{"compound": "C₅H₅BrNO₄Re", "space_group": "P1̄, No. 2", "system": "at 2 GPa", "method": "r2SCAN+D3(BJ)", "average volume per atom [Å³/atom]": 11.0, "experiment": "C5H5BrNO4Re (P-1) at ambient pressure: volume 12.58 Å³/atom (293 K, diffraction)"}
{"compound": "4H-germanium", "space_group": "P6₃/mmc, No. 194", "system": "+1% uniaxial strain along [0001]", "method": "SOGGA", "average volume per atom [Å³/atom]": 22.6, "experiment": "unstrained Ge (Fd-3m): volume 22.64 Å³/atom (298 K, diffraction)"}
{"compound": "Ba2HgS3", "space_group": "Pnma", "method": "GW (G₀W₀@r2SCAN)", "calculated direct gap Eg,dir [eV]": 2.482}
{"compound": "Au (gold)", "space_group": "P6/mmm, No. 191", "method": "DFT-r2SCAN", "crystallographic density Dx [g/cm3]": 17.38, "average distance from each atom to its closest neighbor [angstrom]": 2.769, "unit-cell edge length a [angstrom]": 2.802, "length of lattice vector c [angstrom]": 2.769, "average Au-site bond length (8 nearest neighbors) [angstrom]": 2.794, "experiment": "Au (native gold, Fm-3m): density 19.3 g/cm³"}
{"compound": "chromium telluride (Cr₅Te₄)", "space_group": "I4/m, No. 87", "method": "DFT-PBEsol", "average volume per atom [Å³/atom]": 18.3}
{"compound": "AgAlSe₂ (silver aluminium selenide)", "space_group": "Ama2, No. 40", "method": "DFT-r2SCAN", "formation enthalpy [eV per atom]": -0.65}
{"compound": "GaBSi₄P₂", "space_group": "I4̄, No. 82", "method": "DFT-r2SCAN", "formation enthalpy [eV per atom]": -0.08}
{"compound": "HfPtSSe₃", "space_group": "Cm, No. 8", "method": "HSE06+D3", "calculated direct gap Eg,dir [eV]": 1.788, "median photon energy hν for optical transitions [eV]": 4.334}
{"compound": "LaLuP2", "space_group": "Imma", "method": "DFT-PBEsol", "average volume per atom [Å³/atom]": 23.5}
{"compound": "B2 PdAl", "space_group": "Pm3̄m, No. 221", "method": "WC", "electronic density of states near the Fermi level (within about 0.2 eV) [states/eV per atom]": 0.319, "average band velocity magnitude at EF [10⁵ m/s]": 9.751}
{"compound": "tetragonal strontium stannate", "space_group": "I4/mcm, No. 140", "system": "-3.6% uniaxial strain along [110]", "method": "DFT-HSE06", "remark": "doubtful: the k-mesh, or the interpolation on it, may be too coarse", "onset of the high-absorption region (α ≥ 10/μm) [eV]": 5.358}
{"compound": "C₂H₆N₁₀O₂", "space_group": "P1̄, No. 2", "system": "at 2 GPa", "method": "GLLB-SC", "calculated E_gap [eV]": 4.61}
{"compound": "Hf₂ZrGeO₈", "space_group": "C2/m, No. 12", "method": "CAM-B3LYP", "calculated E_gap [eV]": 7.23}
{"compound": "iridium gold fluoride (IrAuF₆)", "space_group": "R3̄, No. 148", "method": "DFT-PBEsol", "largest on-site spin moment [μ_B]": 0.857}
{"compound": "intermetallic Pd₃Ga₂", "space_group": "P3̄m1, No. 164", "method": "DFT-r2SCAN", "crystallographic density Dx [g/cm3]": 9.631, "average distance from each atom to its closest neighbor [angstrom]": 2.530, "unit-cell edge length a [angstrom]": 4.196, "length of lattice vector c [angstrom]": 5.188, "mean distance between the Pd site and its first-shell neighbors [angstrom]": 2.740}
{"compound": "intermetallic VCd₃", "space_group": "Pm3̄m, No. 221", "system": "-1.5% uniaxial strain along [110]", "method": "BEEF-vdW", "remark": "not the ground state", "electronic density of states near the Fermi level (within about 0.2 eV) [states/eV per atom]": 0.808, "average band velocity magnitude at EF [10⁵ m/s]": 4.046, "spin polarization P close to the Fermi level [%]": 29.02, "largest on-site spin moment [μ_B]": 2.649, "strain-induced change in total energy [meV/atom]": 0.957, "σ_uniaxial (tensile > 0) [GPa]": -1.035}